Simulation summary

Bi1 Fe1 O6 Sb1 Sc1 (No. 146); DFT-PBEsol; volume: 13.1 Å³/atom
Cl3 F5 I3 Sb1 (No. 1); SevenNet-0+D3(BJ) (machine-learned potential); volume: 26.6 Å³/atom
Al2PAs (Pmn21); DFT-PBEsol; volume: 21.6 Å³/atom
Hf1 N4 Zr3 (No. 221); revTPSS; volume: 11.9 Å³/atom
Ag1 Au1 (No. 123); DFT-PBEsol; volume: 16.7 Å³/atom
Fe1 Ge1 Ru1 Zn1 (No. 139); PET-OMat-S (machine-learned potential); volume: 13.3 Å³/atom
Br1 Cl3 Cr4 Mg4 P4 (No. 44); SevenNet-l3i5 (machine-learned potential); volume: 23.6 Å³/atom
Ge2 Mg1 O6 Zn1 (No. 146); DFT-PBE; volume: 10.2 Å³/atom
Al4 Li9 (No. 2); PET-OMAD-S (machine-learned potential); volume: 16.3 Å³/atom; vs experiment: Al4 Li9 (C2/m): volume = 17.14 Å³/atom (diffraction)
Al1 F6 Ga1 (No. 148); PET-MAD-S 1.6 (machine-learned potential); volume: 11.0 Å³/atom
Al2B3As5 (R3m); DFT-PBEsol; volume: 17.2 Å³/atom
Y2Hf2ZrTi3 (Fmm2); AM05; volume: 22.0 Å³/atom